Computed values

Formula  Space group  Method  Theoretical band gap [eV]  measured
SrAl2O4  P63  DFT (r2SCAN)  4.80  SrAl2O4 (P21): band gap 6.5 eV